First-principles data

| crystal | symmetry | measured | method | remark | mean atomic volume [Å3/atom] |
|---|---|---|---|---|---|
| AlIn₂Y | P4/mmm, no. 123 | - | r²SCAN | - | 23 |
| strontium zinc oxide (SrZnO₂) | P4/mmm, no. 123 | SrZnO2 (Pnma): volume = 13.90 Å³/atom (diffraction) | MS-PBEl | - | 14 |
| Y2MnRu3Si4 | C222 | - | r²SCAN+rVV10 | - | 16 |
| In₃SSe | P2/m, no. 10 | - | r²SCAN | - | 26 |
| L10 iron platinum | P4/mmm, no. 123 | volume = 13.70 Å³/atom (diffraction) | MACE-MPA-0 (machine-learned potential) | - | 14 |
| NiRu | P3m1, no. 156 | - | r²SCAN | - | 12 |
| GeW₃ | P4/mmm, no. 123 | - | r²SCAN+SOC | - | 15 |
| LaPt2Cu2 | P4/mmm | - | MACE-MPA-0 (machine-learned potential) | - | 19 |
| As₂Ga₂In₂PSb | P2, no. 3 | - | HSE | - | 26 |
| InP | P63/mmc | InP (F-43m): volume = 25.03 Å³/atom (diffraction) | LDA | - | 20 |
| BeCd3TeS3 | R3m | - | HSE | doubtful: two programs disagree under PBEsol | 24 |
| BIn₃N₂P₂ | P-4m2, no. 115 | - | MACE-MPA-0 (machine-learned potential) | - | 17 |
| Nb2V3Cr | Cmmm | - | r²SCAN | - | 15 |
| Ba₂H₆Zn | P-3m1, no. 164 | - | SevenNet-0 (machine-learned potential) | - | 14 |
| Pt4S5Se3 | Pm | - | r²SCAN+D3(BJ)-ATM+SOC | - | 20 |
| Cl₆CsGaInK | R3, no. 146 | - | PET-MAD-S 1.6 (machine-learned potential) | - | 30 |